Computed values

Calculations on TaCo$_{3}$CuAs$_{4}$ [R3m, rhombohedral] with r2SCAN+rVV10 yield a V/N of 14.6 Å³ per atom.
With HSE06, we obtain for CaMgFe$_{4}$O$_{8}$ [P-31m, trigonal] a V/N of 12.2 Å³ per atom.
Calculations on AgGaSnO$_{2}$ [P-3, trigonal] with r2SCAN+rVV10 yield a V/N of 15.2 Å³ per atom.
With r²SCAN, we obtain for TlCo$_{2}$S$_{2}$ [I4/mmm, tetragonal] (no spin) a V/N of 17.7 Å³ per atom. Experiment gives TlCo2S2 (I4/mmm) a volume of 18.13 Å³/atom (diffraction).
With HSE06+D3, we obtain for LaCuSiTe4 [P4/nbm] a V/N of 28.4 Å³ per atom.
Calculations on Sr$_{2}$Ge$_{3}$ [P-1, triclinic] with r²SCAN yield a V/N of 28.4 Å³ per atom.
Calculations on Hg$_{5}$Ga$_{2}$S$_{8}$ [I-4m2, tetragonal] with r2SCAN+rVV10 yield a V/N of 23.8 Å³ per atom.
With r2SCAN+rVV10, we obtain for Ti$_{2}$V$_{3}$P$_{5}$ [P6$_{3}$/mmc, hexagonal] (no spin) a V/N of 14.2 Å³ per atom.
With r²SCAN, we obtain for Nb$_{2}$W$_{6}$Mn [P-3m1, trigonal] a V/N of 15.9 Å³ per atom.
With r²SCAN, we obtain for MoCo$_{3}$Ni$_{3}$ [P6$_{3}$/m, hexagonal] a V/N of 11.3 Å³ per atom.
With r2SCAN+U, we obtain for TiGeO$_{2}$ [Pmma, orthorhombic] a V/N of 14.1 Å³ per atom.
Calculations on BeP$_{2}$ (beryllium diphosphide) [I4$_{1}$/amd, tetragonal] with r²SCAN yield a V/N of 15.7 Å³ per atom.
Calculations on Na3PbTi2(CN2)6 [R3] with r²SCAN yield a V/N of 13.0 Å³ per atom.
Calculations on ScSbS$_{3}$ [R3c, rhombohedral] with r2SCAN+rVV10 yield a V/N of 23.7 Å³ per atom.
With r2SCAN+U, we obtain for CuOsO$_{3}$ [I4$_{1}$22, tetragonal] (no spin) a V/N of 12.6 Å³ per atom.
Calculations on HfSnN2 [R-3m] with r²SCAN yield a V/N of 14.0 Å³ per atom.